Computed values

MgTiCl3 in Cmcm; GGA-PBE; density 2.709 g/cm^3; ⟨d$_{NN}$⟩ 2.491 Å; lattice parameter along the a axis 4.783 Å; unit-cell edge length b 12.79 Å; lattice constant c 7.153 Å; average nearest-neighbor distance at the 7-coordinate Ti site 2.892 Å
Pt$_{3}$IrAl$_{4}$ in R3; GGA-PBEsol; density 12.84 g/cm^3; ⟨d$_{NN}$⟩ 2.565 Å; lattice parameter along the a axis 6.883 Å; lattice constant c 8.376 Å; average nearest-neighbor distance at the 7-coordinate Ir site 2.587 Å
ScGa2P2As in P-6m2; PBE+D3(BJ); density 3.667 g/cm^3; ⟨d$_{NN}$⟩ 2.453 Å; lattice parameter along the a axis 4.237 Å; lattice constant c 9.358 Å; average nearest-neighbor distance at the 4-coordinate Ga site 2.496 Å
Bi3Cu3Sn2 in Pmm2; GGA-PBEsol; density 9.667 g/cm^3; ⟨d$_{NN}$⟩ 2.682 Å; lattice parameter along the a axis 3.757 Å; unit-cell edge length b 8.389 Å; lattice constant c 5.751 Å; average nearest-neighbor distance at the 12-coordinate Bi site 3.297 Å
Ru$_{4}$C in Pm$\bar{3}$m; GGA-PBE; density 10.82 g/cm^3; ⟨d$_{NN}$⟩ 2.164 Å; lattice parameter along the a axis 3.997 Å; average first-shell bond length around the Ru site 2.550 Å
Zr$_{2}$Al in I4/mcm; GGA-PBEsol; density 5.694 g/cm^3; ⟨d$_{NN}$⟩ 2.816 Å; lattice parameter along the a axis 6.759 Å; lattice constant c 5.348 Å; average nearest-neighbor distance at the 10-coordinate Al site 2.852 Å; vs observed: a = 6.854, c = 5.501 Å (powder, X-ray diffraction); Zr2Al (phase not stated): density = 5.654 g/cm³ (X-ray density)
Li$_{2}$SbNbO$_{6}$ in P4/m; r2SCAN meta-GGA; density 4.807 g/cm^3; ⟨d$_{NN}$⟩ 2.042 Å; lattice parameter along the a axis 5.358 Å; lattice constant c 3.905 Å; average nearest-neighbor distance at the 6-coordinate Sb site 1.960 Å
InPbO$_{2}$ in P4/mmm; GGA-PBEsol; density 9.171 g/cm^3; ⟨d$_{NN}$⟩ 2.519 Å; lattice parameter along the a axis 3.562 Å; lattice constant c 5.051 Å; average nearest-neighbor distance at the 6-coordinate O site 2.521 Å
LaSbRu$_{2}$O$_{6}$ in R3; GGA-PBE; density 7.471 g/cm^3; ⟨d$_{NN}$⟩ 2.107 Å; lattice parameter along the a axis 5.720 Å; lattice constant c 13.15 Å; average nearest-neighbor distance at the 6-coordinate Sb site 2.275 Å
Zr5AlSiC3 in R3m; GGA-PBEsol; density 5.782 g/cm^3; ⟨d$_{NN}$⟩ 2.408 Å; lattice parameter along the a axis 3.303 Å; lattice constant c 49.90 Å; average first-shell bond length around the Zr site 2.300 Å
AgZn in Fd$\bar{3}$m; GGA-PBEsol; density 9.351 g/cm^3; ⟨d$_{NN}$⟩ 2.714 Å; lattice parameter along the a axis 6.267 Å; average nearest-neighbor distance at the 8-coordinate Zn site 2.714 Å
B1 AlSb; GGA-PBE; density 5.177 g/cm^3; ⟨d$_{NN}$⟩ 2.879 Å; lattice parameter along the a axis 5.757 Å; average nearest-neighbor distance at the 6-coordinate Sb site 2.879 Å; vs observed: AlSb (F-43m): density = 4.26 g/cm³ (300 K)
Ir$_{2}$Cu in Fm$\bar{3}$m; GGA-PBEsol; density 16.71 g/cm^3; ⟨d$_{NN}$⟩ 2.436 Å; lattice parameter along the a axis 5.625 Å; average nearest-neighbor distance at the 6-coordinate Ir site 2.561 Å
Ni in I4/mmm; GGA-PBE; density 8.995 g/cm^3; ⟨d$_{NN}$⟩ 2.483 Å; lattice parameter along the a axis 2.486 Å; lattice constant c 3.506 Å; average nearest-neighbor distance at the 12-coordinate Ni site 2.484 Å; vs observed: Ni (α): density = 8.9 g/cm³ (293 K)
Mg2SeTe in R3m; GGA-PBEsol; density 3.578 g/cm^3; ⟨d$_{NN}$⟩ 2.628 Å; lattice parameter along the a axis 4.370 Å; lattice constant c 21.48 Å; average nearest-neighbor distance at the 4-coordinate Mg site 2.683 Å
Pb$_{3}$Zn$_{3}$S$_{5}$Te in P3m1; r2SCAN meta-GGA; density 5.459 g/cm^3; ⟨d$_{NN}$⟩ 2.500 Å; lattice parameter along the a axis 4.028 Å; lattice constant c 23.94 Å; average nearest-neighbor distance at the 4-coordinate Pb site 2.899 Å